As measured, ZrO2 (monoclinic, P21/c) has a smallest direct gap of 5.3 eV (electron energy loss spectroscopy). With evGW@r2SCAN, we obtain for antipolar orthorhombic zirconium(IV) oxide a computed smallest direct gap of 5.828 eV.

With r2SCAN meta-GGA, we obtain for Mg2Cd3Te5 [R3m, no. 160] (+1.6% equibiaxial strain in (0001)) a volume of 35.3 Å³/atom.

Calculations on Bi2ZrTi3P2 [P-3m1, no. 164] (ordered P3m1 structure with 4% unlike-atom pairs) with r2SCAN meta-GGA yield a computed band gap of 0.00 eV.

With PBEsol+SOC, we obtain for CuNa2Br4 [Cmmm, no. 65] a net moment of 0.14 μB/atom.